Simulation summary

Within BEEF-vdW, MgCd3S2Se2 [R-3m] (remark: doubtful: the gap is so narrow that the bands may be crossed or inverted) is found to have a computed band gap of 0.11 eV.
Within rSCAN, HfCuRhIn [F-43m] is found to have a computed band gap of 0.00 eV.
B3NP2 [Imm2] ([010] axis strained uniaxially by -3%) was studied in r²SCAN, where its computed band gap equals 1.02 eV.
Within r2SCAN+SOC, La2ScInN [P4/mmm] is found to have a computed band gap of 0.00 eV.
La2Ge2S [R-3m] was studied in r2SCAN+SOC, where its computed band gap equals 0.00 eV.
Within HSE06, hcp Fe (shear strain of +0.75% between the [0001] and [1-100] directions) is found to have a computed band gap of 0.00 eV. Experiment gives unstrained Fe (Im-3m) a band gap of 0 eV (a metal, no gap).
Sc2Co [I4/mcm] (on the lattice of Nb2Co) was studied in r²SCAN, where its computed band gap equals 0.00 eV.
ordered ReS0.5Se1.5 [P-3m1] was studied in HSE06, where its computed band gap equals 0.00 eV.
8H-ZnS (-2.4% (10-10) biaxial strain) was studied in HISS, where its computed band gap equals 4.00 eV. When unstrained ZnS (8H, P63mc) is measured, the band gap is 3.83 eV.
ZrTiPtS6 [P3m1] was studied in GW (G₀W₀@HSE06), where its computed band gap equals 1.12 eV.
Within HSE06, In4AlP4As [Imm2] (+1.5% biaxial strain in the (010) plane) is found to have a computed band gap of 1.39 eV.
ordered Ga0.2Al0.8N [Immm] ([010] axis strained uniaxially by -3%) was studied in HSE06, where its computed band gap equals 4.64 eV.
NbCu [P4/mmm] was studied in HSE12, where its computed band gap equals 0.00 eV.
Within PBEsol, Al5N2As3 [R3m] (at 3 GPa) is found to have a computed band gap of 0.00 eV.
NaLi2N9 [C2/m] was studied in HSE06, where its computed band gap equals 5.13 eV.
Within TM, BI3 [P63/m] is found to have a computed band gap of 2.75 eV.
ordered CdS0.75Te0.25 [Pm] was studied in revTPSS, where its computed band gap equals 0.56 eV.
Within HSE06, Cs2SrOsO6 [Fm-3m] is found to have a computed band gap of 2.37 eV.
Within HSE06, KTlCu2Cl4 [I222] (remark: doubtful) is found to have a computed band gap of 4.06 eV.
Within HSE06, Cu4MnSe4 [I-42m] (at 8 GPa) is found to have a computed band gap of 0.00 eV.
trigonal Se [P3121] (+3% strain along [0001], no Poisson relaxation) was studied in r2SCAN+D3(BJ), where its computed band gap equals 0.86 eV. As measured, unstrained Se (P3121) has a band gap of 1.89 eV (300 K).
RuCoPbO6 [P312] (under an applied pressure of 8 GPa) was studied in PBEsol, where its computed band gap equals 0.00 eV.
GaInAsBi [P3m1] was studied in LDA, where its computed band gap equals 0.00 eV.
K2Ag2ThS4 [C2/m] ([100] axis strained uniaxially by +0.8%) was studied in PBEsol, where its computed band gap equals 1.44 eV.
ordered Sn0.125Si0.875 [I-42m] (-3% (001) biaxial strain) was studied in HSE03, where its computed band gap equals 0.51 eV.
Ti3Sn [Pm-3m] (-0.5% uniaxial strain along [111]) was studied in HSEsol, where its computed band gap equals 0.00 eV.
Within CAM-B3LYP, Cd6SeS3Te2 [C2] (shear strain of +2.4% between the [100] and [010] directions) is found to have a computed band gap of 4.07 eV.
Within r2SCAN0, CsGeSbI6 [P312] is found to have a computed band gap of 3.86 eV.
W2Mo [P4/mmm] was studied in r²SCAN, where its computed band gap equals 0.00 eV.
Sc2SbSe [P4/mmm] was studied in HSE06, where its computed band gap equals 0.00 eV.
CsAuPbTe2 [Cmme] (using the CsAuCdTe2 cell parameters) was studied in vdW-DF3-opt2, where its computed band gap equals 0.00 eV.
As2Se3 [P-3m1] was studied in rVV10, where its computed band gap equals 0.33 eV. As measured, As2Se3 (amorphous) has an optical gap of 1.76 eV (298 K, Tauc gap).